Computed values

When unstrained HfO2 (P21/c) is measured, the highest zone-centre phonon is 773 cm⁻¹ (Raman scattering). Calculations on anatase hafnium oxide (uniaxial strain ∥ [001]: +1%) with PBEsol (remark: without LO-TO splitting) yield an ω_max(Γ) of 663 cm-1.